Computed values

Cu₃ScO₆ in Cmmm, orthorhombic by Boltzmann equation in the hybrid HSE06 (remark: without scattering by spins, k-mesh untested) → ratio of maximum to minimum directional lattice thermal conductivity at 300 K from the Boltzmann transport equation with HSE06 1.14, lowest directional lattice thermal conductivity at 300 K from the Boltzmann transport equation with HSE06 9.89 W/m-K, HSE06 lattice thermal conductivity κ_lat at 300 K, averaged over x, y and z 10.7 W/m-K
RuIr₂ZnGa₂Ge₂ in Pnna, orthorhombic by Boltzmann equation in the hybrid HSE06 (remark: k-mesh untested) → ratio of maximum to minimum directional lattice thermal conductivity at 300 K from the Boltzmann transport equation with HSE06 1.37, lowest directional lattice thermal conductivity at 300 K from the Boltzmann transport equation with HSE06 1.69 W/m-K, HSE06 lattice thermal conductivity κ_lat at 300 K, averaged over x, y and z 2.07 W/m-K
MgNi3O4 in Pm-3m, temperature: 300 by Boltzmann equation in the hybrid HSE06 (remark: without scattering by spins) → ratio of maximum to minimum directional lattice thermal conductivity at 300 K from the Boltzmann transport equation with HSE06 1.00
langasite-type Ba₃Fe₃NbSi₂O₁₄ by Boltzmann equation in the hybrid HSE06 (remark: without scattering by spins) → ratio of maximum to minimum directional lattice thermal conductivity at 300 K from the Boltzmann transport equation with HSE06 1.60, lowest directional lattice thermal conductivity at 300 K from the Boltzmann transport equation with HSE06 1.81 W/m-K, HSE06 lattice thermal conductivity κ_lat at 300 K, averaged over x, y and z 2.2 W/m-K
MoGeAs in C2/m, monoclinic by Boltzmann equation in the hybrid HSE06 (remark: without scattering by electrons) → ratio of maximum to minimum directional lattice thermal conductivity at 300 K from the Boltzmann transport equation with HSE06 1.41, lowest directional lattice thermal conductivity at 300 K from the Boltzmann transport equation with HSE06 9.78 W/m-K, HSE06 lattice thermal conductivity κ_lat at 300 K, averaged over x, y and z 12.3 W/m-K
Cu₂FeSiSe₄ in I4̄2m, tetragonal by Boltzmann equation in the hybrid HSE06 (remark: without scattering by spins) → ratio of maximum to minimum directional lattice thermal conductivity at 300 K from the Boltzmann transport equation with HSE06 1.16, lowest directional lattice thermal conductivity at 300 K from the Boltzmann transport equation with HSE06 4.53 W/m-K, HSE06 lattice thermal conductivity κ_lat at 300 K, averaged over x, y and z 5 W/m-K
CaV2O5 in Pmmn by Boltzmann equation in the hybrid HSE06 (remark: without scattering by spins) → ratio of maximum to minimum directional lattice thermal conductivity at 300 K from the Boltzmann transport equation with HSE06 1.94, lowest directional lattice thermal conductivity at 300 K from the Boltzmann transport equation with HSE06 3.61 W/m-K, HSE06 lattice thermal conductivity κ_lat at 300 K, averaged over x, y and z 5.49 W/m-K
Zn₈TeSe₇ in F4̄3m, cubic by Boltzmann equation in the hybrid HSE06 → ratio of maximum to minimum directional lattice thermal conductivity at 300 K from the Boltzmann transport equation with HSE06 1.00, lowest directional lattice thermal conductivity at 300 K from the Boltzmann transport equation with HSE06 12.72 W/m-K, avg. phonon linewidth/frequency (300 K, BTE, HSE06) 0.94 %, HSE06 lattice thermal conductivity κ_lat at 300 K, averaged over x, y and z 12.7 W/m-K
Y₅ScN₆ in C2/m, monoclinic by Boltzmann equation in the hybrid HSE06 → ratio of maximum to minimum directional lattice thermal conductivity at 300 K from the Boltzmann transport equation with HSE06 1.04, lowest directional lattice thermal conductivity at 300 K from the Boltzmann transport equation with HSE06 8.01 W/m-K, avg. phonon linewidth/frequency (300 K, BTE, HSE06) 2.94 %, HSE06 lattice thermal conductivity κ_lat at 300 K, averaged over x, y and z 8.2 W/m-K
CuFeS₂ in I4̄2d, tetragonal by Boltzmann equation in the hybrid HSE06 (remark: without scattering by spins) → ratio of maximum to minimum directional lattice thermal conductivity at 300 K from the Boltzmann transport equation with HSE06 1.05, lowest directional lattice thermal conductivity at 300 K from the Boltzmann transport equation with HSE06 8.86 W/m-K, HSE06 lattice thermal conductivity κ_lat at 300 K, averaged over x, y and z 9.01 W/m-K; vs measured: thermal conductivity = 6.7 W/(m K) (polycrystal, 98% dense, 323 K, less the electrons' part, laser flash)
Li₆CuB₄O₁₀ in P1̄, triclinic by Boltzmann equation in the hybrid HSE06 (remark: without scattering by spins) → ratio of maximum to minimum directional lattice thermal conductivity at 300 K from the Boltzmann transport equation with HSE06 1.86, smallest principal value of the lattice thermal conductivity tensor at 300 K (HSE06) 2.20 W/m-K, direction-averaged lattice thermal conductivity κ_lat at 300 K from the HSE06 phonon BTE 3.27 W/m-K
SrV₂O₅ in Pmmn, orthorhombic by Boltzmann equation in the hybrid HSE06 (remark: without scattering by spins) → ratio of maximum to minimum directional lattice thermal conductivity at 300 K from the Boltzmann transport equation with HSE06 2.12, lowest directional lattice thermal conductivity at 300 K from the Boltzmann transport equation with HSE06 4.09 W/m-K, direction-averaged lattice thermal conductivity κ_lat at 300 K from the HSE06 phonon BTE 6.40 W/m-K, average lattice thermal conductivity at 300 K for a grain size of 20 nm (HSE06) 3.2 W/m-K